Q: What does PBE give for ordered Sn0.1Si0.4Ge0.5 [Cm, no. 8] (+1.5% uniaxial strain along [010], other dimensions held)?
A: The theoretical smallest valence-to-conduction band gap at the same k-point is 0.604 eV.

Task: estimate the revTPSS result for Hf3TiO8 [P-43m].
Answer: theoretical smallest valence-to-conduction band gap at the same k-point 3.542 eV

Q: What does HSE06@PBE give for Cl2HNaZn [Pmmm, no. 47] (at 5 GPa)?
A: The theoretical smallest valence-to-conduction band gap at the same k-point is 4.799 eV.

Q: What does HSE06@PBE give for Al2CdGeO6 [R3, no. 146] (+2.25% shear strain between [1-100] and [11-20])?
A: The theoretical smallest valence-to-conduction band gap at the same k-point is 4.244 eV.

Q: What does PBEsol0 give for BiO2Rb [C2/c, no. 15]?
A: The theoretical smallest valence-to-conduction band gap at the same k-point is 3.840 eV.

Task: estimate the LDA result for Ga4N6ScY [Cm, no. 8] (-0.8% biaxial strain in the (100) plane).
Answer: theoretical smallest valence-to-conduction band gap at the same k-point 2.769 eV

Q: What does PBEsol give for ordered Sc0.8In0.2N [Immm, no. 71] (-1.5% biaxial strain in the (001) plane)?
A: The theoretical smallest valence-to-conduction band gap at the same k-point is 0.620 eV.

Task: estimate the r2SCAN result for Pb2SeSnTe2 [Cm, no. 8] (-1.5% biaxial strain in the (100) plane).
Answer: theoretical smallest valence-to-conduction band gap at the same k-point 0.662 eV

Task: estimate the WC result for CsLiNb2O6 [R3, no. 146].
Answer: theoretical smallest valence-to-conduction band gap at the same k-point 3.949 eV

Q: What does HSE06@PBE give for Hf2O6Sn [I4/mmm, no. 139] (at 4 GPa)?
A: The theoretical smallest valence-to-conduction band gap at the same k-point is 3.714 eV.

Task: estimate the HSE06@PBE result for ordered Cd0.5Zn0.5Se [P-4m2, no. 115].
Answer: theoretical smallest valence-to-conduction band gap at the same k-point 1.721 eV
Experiment gives Cd0.5Zn0.5Se (alloy, F-43m) a band gap of 2.1 eV (experimental value quoted from Adachi's 2009 compilation).

Q: What does PBE0@PBE give for Ga2AlN3 [Cm]?
A: The theoretical smallest valence-to-conduction band gap at the same k-point is 4.538 eV.
Experiment gives Ga2AlN3 (alloy, P63mc) a band gap of 4.09 eV (film, photoluminescence peak).

Q: What does HSE03 give for TiOSe [F-43m]?
A: The theoretical smallest valence-to-conduction band gap at the same k-point is 1.141 eV.

Q: What does GW (G0W0@PBE) give for CO6Si2 [C2, no. 5]?
A: The theoretical smallest valence-to-conduction band gap at the same k-point is 9.504 eV.

Task: estimate the PBEsol+U result for CaO2SeTi [Pmm2, no. 25].
Answer: theoretical smallest valence-to-conduction band gap at the same k-point 2.018 eV

Task: estimate the GLLB-SC result for GeMgO3 [Cm, no. 8] (+1% uniaxial strain along [100]).
Answer: theoretical smallest valence-to-conduction band gap at the same k-point 2.372 eV
In experiments on unstrained GeMgO3 (Pbca), the optical gap is 5.68 eV (polycrystal, 295 K, diffuse reflectance).

Q: What does revPBE give for O4SnZr [Pnc2, no. 30] (on the lattice of TiSnO4)?
A: The theoretical smallest valence-to-conduction band gap at the same k-point is 3.841 eV.

Q: What does PBEsol give for SrCaPCl [Pmmm] (on the lattice of SrCaPBr) (remark: doubtful: the gap is so narrow that the bands may be crossed or inverted)?
A: The theoretical smallest valence-to-conduction band gap at the same k-point is 0.073 eV.

Task: estimate the r2SCAN result for SiGe2N4 [P21/m] (+0.5% biaxial strain in the (001) plane).
Answer: theoretical smallest valence-to-conduction band gap at the same k-point 3.431 eV

Q: What does r2SCAN give for CuF6InRb2 [Fm-3m, no. 225] (remark: doubtful: the gap is so narrow that the bands may be crossed or inverted)?
A: The theoretical smallest valence-to-conduction band gap at the same k-point is 0.092 eV.

Task: estimate the GW (G0W0@LDA) result for ordered Sn0.5Si0.5O2 [I-4, no. 82].
Answer: theoretical smallest valence-to-conduction band gap at the same k-point 6.382 eV

Q: What does PBE give for O4SiTi [Cmmm, no. 65] (+2% uniaxial strain along [001])?
A: The theoretical smallest valence-to-conduction band gap at the same k-point is 1.046 eV.

Task: estimate the GW (G0W0@PBE) result for Hf2KLaO6 [P4/mmm, no. 123] (at 6 GPa).
Answer: theoretical smallest valence-to-conduction band gap at the same k-point 5.239 eV

Q: What does PBE+D3(BJ) give for AlB7N8 [Pmm2, no. 25]?
A: The theoretical smallest valence-to-conduction band gap at the same k-point is 2.843 eV.

Q: What does LDA give for CdSSeZn [R3m, no. 160]?
A: The theoretical smallest valence-to-conduction band gap at the same k-point is 0.949 eV.
Measurements on Cd0.5Zn0.5S0.5Se0.5 (wurtzite, P63mc) find a band gap of 2.43 eV (film, 300 K, optical transmission).

Q: What does PBEsol give for C2K2Pt [P-3m1, no. 164]?
A: The theoretical smallest valence-to-conduction band gap at the same k-point is 0.919 eV.

Q: What does PBE0@PBE give for BiNaSe2 [R-3m, no. 166] (on the lattice of AgBiSe2)?
A: The theoretical smallest valence-to-conduction band gap at the same k-point is 2.020 eV.

Q: What does HSE06@PBE give for ordered SnS1.5Se0.5 [P3m1, no. 156]?
A: The theoretical smallest valence-to-conduction band gap at the same k-point is 1.739 eV.

Task: estimate the PBEsol result for Mg5Cd2O7 [R-3m] (on the lattice of Mg5Zn2O7).
Answer: theoretical smallest valence-to-conduction band gap at the same k-point 2.722 eV

Q: What does revPBE+D3(BJ) give for ordered AgCl0.5Br0.5 [R-3m, no. 166] (-1.5% biaxial strain in the (0001) plane)?
A: The theoretical smallest valence-to-conduction band gap at the same k-point is 0.774 eV.

Q: What does LDA give for Al3BN4 [P3m1, no. 156] (at 6 GPa)?
A: The theoretical smallest valence-to-conduction band gap at the same k-point is 4.960 eV.

Task: estimate the HSE06@PBE result for Hf3Si3N8 [C2] (at 10 GPa).
Answer: theoretical smallest valence-to-conduction band gap at the same k-point 2.983 eV